DFT results

r²SCAN predicts that Y2Ir6Ga9 (space group #191) has an atomic volume of 18 Å³/atom.
r²SCAN predicts that an ordered InAs0.75P0.25(100) slab (space group #215) has an adsorption energy of the undissociated CH4 molecule with the r²SCAN meta-GGA of -0.12 eV.
r²SCAN predicts that ordered CdTe0.75Se0.25 (space group #186) has a calculated band-gap energy of 1.1 eV.
HSE gives ordered In0.0625Ga0.9375N (space group #217) a calculated energy gap including spin-orbit interaction of 2.75 eV.
DD-r2SCANH with spin-orbit coupling gives alpha-quartz-type GaAsO4 a calculated band-gap energy of 7.5 eV.
r²SCAN predicts that a Li2Ta5Os3Ir3Al2Sn3(11-2) slab (space group #5) (remark: may be polar) has a surface energy γ of 2.3 J/m2.
r²SCAN gives Bi25RuO40 (space group R3) a ΔH_f of -1.2 eV atom⁻¹.
r²SCAN gives a CsCl-type MgPd(111) slab a workfunction of 4.0 eV.
r2SCANh gives PtGa15RhSn7O40 (space group #1) a calculated band-gap energy of 2.5 eV.
a Pourbaix diagram (r2SCAN, with tabulated energies of ions and oxides) gives Rb5Mn2O8(O2)2 (space group #2) (pH: 7) an energy above the Pourbaix hull at pH = 7 and E = 1.23 V of 0.32 eV atom⁻¹, a mole fraction of constituent elements other than O and H leached or evolved as gas at 1.23 V, pH 7 of 71 % and a volume of oxygen-bearing solid decomposition products relative to the original volume at 1.23 V and pH 7 of 0.2.
HSE gives ordered Cs0.5Rb0.5ScO2 (space group #187) a calculated band-gap energy of 4.1 eV.
GGA-PBEsol predicts that NaPt2Al4 (space group #166) has a mass per unit volume of 7.03 g cm⁻³, a ΔE vs. competing phases of 95 meV per atom and a N(E_F) of 0.35 per eV per atom.